WC-type VN [P-6m2]; PBEsol; volume 8.3 Å³/atom; vs expt.: VN (Fm-3m): volume 8.77 Å³/atom (diffraction)
In2S3 [Imm2]; r2SCAN+rVV10; density 4.18 g/cm³; energy above competing phases 69 meV/atom; cohesive energy 3.61 eV/atom; vs expt.: In2S3 (I41/amd): cohesive energy 3.45 eV per atom (heats of formation); In2S3 (β, I41/amd): density 4.63 g/cm³ (300 K)
La2RhSi3 [P6/mmm]; HSE06; bulk modulus in HSE06 102 GPa; shear modulus in HSE06 65 GPa; Young's modulus in HSE06 160 GPa
triclinic CuWO4 [P-1]; r2SCAN; bulk modulus 117 GPa; vs expt.: bulk modulus 139 GPa